Simulation summary

HSE06@PBE predicts that SnGe2SiO8 in P2 has a theoretical band gap of 3.59 eV. DFT-HSE06 gives Al2AsBi in R3m, no. 160 a theoretical band gap of 0.34 eV. optB88-vdW predicts that a two-dimensional structure of WSSe in P-3m1, no. 164 (2-layer) has a theoretical band gap of 1.06 eV. When WSSe (P3m1) is measured, the optical gap is 1.9 eV (film, 1 layer, 0 K, photoluminescence). HSE03 predicts that a Cd2P3I(001) slab in C2/c, no. 15 (film thickness 14.7 Å) (remark: doubtful: a missing or small moment may come from starting with too little spin, or none) has a theoretical band gap of 0.00 eV. When bulk Cd2P3I (C2/c) is measured, the band gap is 1.74 eV (powder). WC gives Hf in Cmcm, no. 63 a theoretical band gap of 0.00 eV. In the lab, Hf (P63/mmc) shows a band gap of 0 eV (a metal, no gap). DFT-PBE gives NaCl-type NaI a theoretical band gap of 3.59 eV. In the lab, it shows an optical gap of 5.6 eV (lowest absorption peak). DFT-HSE06 gives an Al2InScN4(11-20) slab in P3m1, no. 156 (film thickness 8.3 Å) a theoretical band gap of 2.48 eV. DFT (LDA) predicts that ordered Ga0.5Al0.5N in Pmn21, no. 31 has a theoretical band gap of 2.75 eV. HSE06@PBE predicts that a two-dimensional structure of CdI2-type HfS2 (5-layer) has a theoretical band gap of 1.91 eV. In experiments on bulk HfS2 (P-3m1), the band gap is 1.96 eV (indirect). DFT (LDA) predicts that a two-dimensional structure of ε-InSe in P-6m2, no. 187 (1 ML) has a theoretical band gap of 1.65 eV. In the lab, InSe (P-6m2) shows an optical gap of 1.9 eV (film, 2 layers, 300 K, photoluminescence). PBE0 gives 3R-WS2 in R3m a theoretical band gap of 2.06 eV. Experimentally, WS2 (R3m) has an optical gap of 2.07 eV (3R). AM05 predicts that a MnAs(001) slab in Pnma, no. 62 (film thickness 8.9 Å) has a theoretical band gap of 0.00 eV. As measured, bulk MnAs (P63/mmc) has a band gap of 0 eV (metallic, no gap). DFT-r2SCAN gives a B33 NiZr(010) slab in Cmcm, no. 63 (film thickness 14.8 Å) a theoretical band gap of 0.00 eV. Experimentally, bulk NiZr (CrB type, Cmcm) has a band gap of 0 eV (a metal, no gap). DFT-HSE06 predicts that a sheet of GeSe has a theoretical band gap of 1.60 eV. HSE06@PBE gives a two-dimensional structure of MoSSe in P-3m1, no. 164 (5-layer) a theoretical band gap of 1.16 eV. Experiment gives MoSSe (Janus 1H monolayer, P3m1) an optical gap of 1.75 eV (monolayer, 77 K, photoluminescence). DFT-PBEsol predicts that an ordered Sn0.5Ge0.5O2(001) slab in P-421m, no. 113 (film thickness 12.2 Å) (remark: doubtful: the gap is so narrow that the bands may be crossed or inverted) has a theoretical band gap of 0.06 eV. DFT-HSE06 predicts that HfZrSe4 in I-4m2 (remark: doubtful: the step to a band edge, which was taken from another method's bands, may not hold here) has a theoretical band gap of 0.48 eV. DFT-HSE06 predicts that a BiAsO4(001) slab in I41/a, no. 88 (film thickness 8.7 Å) has a theoretical band gap of 4.03 eV. HSE06@PBE predicts that a ferroelectric NbLiO3(11-20) slab in R3c, no. 161 (film thickness 5.2 Å) has a theoretical band gap of 5.44 eV. In the lab, bulk NbLiO3 (R3c) shows a band gap of 3.9 eV. r2SCAN+rVV10 predicts that Al2PSb in R3m has a theoretical band gap of 0.73 eV. RPBE gives GeLu2TiO6 in R3, no. 146 a theoretical band gap of 1.88 eV. DFT-PBEsol gives the (100) surface of PbS2 in I4/mcm (6.1 Å film) (remark: doubtful: the gap is so narrow that the bands may be crossed or inverted) a theoretical band gap of 0.02 eV. DFT-PBE gives an Al8LaK(010) slab in C2/m, no. 12 (film thickness 6.6 Å) a theoretical band gap of 0.00 eV. PW91 gives an ordered AlP0.5As0.5(110) slab in Pmn21, no. 31 (film thickness 13.6 Å) a theoretical band gap of 1.61 eV. vdW-DF-cx predicts that a Co2Fe(001) slab in Cmcm, no. 63 (film thickness 4.1 Å) has a theoretical band gap of 0.00 eV. DFT-PBE predicts that a slab cut parallel to the (001) plane of PtZr (about 8 Å thick, with aluminum in place of the outermost platinum) has a theoretical band gap of 0.00 eV. vdW-DF-cx gives the (010) surface of ZrS2 in P21/c (12.7 Å film) a theoretical band gap of 0.71 eV. In experiments on bulk ZrS2 (1T, P-3m1), the band gap is 1.68 eV. DFT (LDA) predicts that a body-centered cubic Nb(110) slab (film thickness 9.2 Å) has a theoretical band gap of 0.00 eV. Experiment gives bulk Nb (Im-3m) a band gap of 0 eV (a metal, no gap). DFT (LDA) gives BiSbS3 in R3m a theoretical band gap of 0.28 eV. HSE06@PBE predicts that zinc-blende InP in F-43m has a theoretical band gap of 1.32 eV. When it is measured, the band gap is 1.29 eV (zinc-blende). HSE06@PBE gives a Nowotny–Juza MgLiAs(110) slab (film thickness 11.0 Å) a theoretical band gap of 2.06 eV. DFT-PBE gives the (110) surface of CaSeO3 in Pnma (5.2 Å film) a theoretical band gap of 4.56 eV.